Calculated properties

Calculations on Li$_{2}$SnTe$_{3}$ (Cc, No. 9) with GGA-PBEsol yield an electron effective mass of 0.47 m0. Calculations on Cd$_{5}$MgS$_{3}$Se$_{3}$ (P3m1, No. 156) with r²SCAN+D3(BJ) yield a reciprocal of the direction-averaged inverse hole effective mass of 0.390 m0. Calculations on CaYCo2Al (Imm2) with r²SCAN yield a θ$_{D}$ from elastic constants of 338.2 K. With SevenNet-0 (machine-learned potential), we obtain for Sc4N2Se3 (C2/m) a shear modulus (VRH average) of 31.00 GPa, a Hill-averaged Young's modulus of 80.99 GPa, a Poisson's ratio (Hill) of 0.306, a speed of sound (longitudinal, polycrystalline) of 5.105 km s⁻¹, a transverse elastic wave velocity in the polycrystal of 2.697 km s⁻¹ and a θ$_{D}$ from elastic constants of 334.9 K. With r²SCAN, we obtain for Sc$_{3}$InGaN$_{5}$ (Imm2, No. 44) a reciprocal of the direction-averaged inverse hole effective mass of 0.512 m0. Calculations on CoCuO$_{4}$ (I4$_{1}$md, No. 109) (at 4 GPa) with HSE yield a magnetization M of 0.33 μ_B/atom. With GGA-PBEsol, we obtain for Ir$_{2}$CuAl (P4/mmm, No. 123) a θ$_{D}$ from elastic constants of 377.5 K. Calculations on Ca$_{2}$Y$_{3}$ScO$_{8}$ (Cm, No. 8) with r²SCAN yield a volume per atom of 13.6 Å³ per atom. With PET-OMat-S (machine-learned potential), we obtain for NbV$_{2}$Pb$_{6}$ (C222, No. 21) a volume per atom of 24.4 Å³ per atom. With SevenNet-l3i5 (machine-learned potential), we obtain for PbSnO$_{3}$ (R$\bar{3}$, No. 148) (+4.5% uniaxial strain along [1-100], other dimensions held) an energy relative to the unstrained structure of 14.13 meV per atom and a uniaxial tensile stress (negative in compression) of 5.591 GPa. With r²SCAN, we obtain for Ta$_{4}$Mo$_{3}$ (I4/mmm, No. 139) (+2% uniaxial strain along [100], other dimensions held) a theoretical band-gap energy of 0.00 eV. Calculations on MoIrCo$_{6}$ (P4/mmm, No. 123) with OFR2 yield a volume per atom of 11.2 Å³ per atom. Calculations on LaTaN$_{2}$O (P2$_{1}$/c, No. 14) with HSE yield a theoretical direct gap E$_{g}$,dir of 2.478 eV. In experiments on LaTaN2O (alloy, Imma), the band gap is 2.0 eV (optical measurement). Calculations on Li$_{2}$GeTe$_{3}$ (Cm, No. 8) (Cm order) with AK13 yield a theoretical band-gap energy of 0.79 eV. Calculations on AlAsSSe$_{3}$ (P1, No. 1) with HSE yield a formation energy of -0.42 eV atom⁻¹. Calculations on InB7P6As2 (P3m1) (-1.6% biaxial strain in the (0001) plane) with HSE06+D3(BJ) yield a D(E) averaged from about 0.4 eV below to about 0.4 eV above E$_{F}$ of 0.068 states/eV per atom. With PET-OMAD-S+D3(BJ) (machine-learned potential), we obtain for In$_{3}$PAs$_{2}$ (Imm2, No. 44) (-1.6% biaxial strain in the (001) plane) a volume per atom of 26.1 Å³ per atom. With HSE, we obtain for BaCaScNbO6 (R3) (remark: doubtful) an electron effective mass of 1.80 m0. Calculations on Cl (I$\bar{4}$3m, No. 217) with LDA yield a volume per atom of 34.9 Å³ per atom. Experimentally, Cl (Cmce) has a volume of 28.86 Å³/atom (113 K, diffraction). Calculations on C$_{8}$H$_{10}$Se$_{4}$ (P2$_{1}$, No. 4) with r²SCAN-L yield a theoretical direct gap E$_{g}$,dir of 1.573 eV. Calculations on H4CoNBr3 (P63) with HSE yield a max. atomic spin moment m$_{s}$ of 2.651 Bohr magnetons. With r²SCAN, we obtain for Ba$_{3}$FeSn$_{2}$O$_{9}$ (P$\bar{3}$m1, No. 164) (-1.6% uniaxial strain along [11-20]) a D(E) averaged from about 0.4 eV below to about 0.4 eV above E$_{F}$ of 0.098 states/eV per atom, a spin polarization near E$_{F}$ of 80.30 %, a max. atomic spin moment m$_{s}$ of 3.487 Bohr magnetons, an energy relative to the unstrained structure of 2.330 meV per atom and a uniaxial tensile stress (negative in compression) of -3.201 GPa. With GGA-PBEsol, we obtain for inverse perovskite La$_{3}$InO a ρ of 7.231 g/cm³, an average distance from each atom to its closest neighbor of 2.712 Å, an a-axis lattice constant of 5.010 Å and an avg. NN distance at the La site (2 neighbors) of 2.505 Å. When La3InO (Pm-3m) is measured, a = 5.19 Å (powder). Calculations on CSe$_{2}$ (Cmce, No. 64) with r²SCAN+rVV10 yield an a-axis lattice constant of 6.566 Å, a cell parameter along the b axis of 5.814 Å, a lattice parameter c of 8.885 Å, a ρ of 3.328 g/cm³, an average distance from each atom to its closest neighbor of 1.694 Å and a d$_{min}$(C–first shell) of 1.694 Å.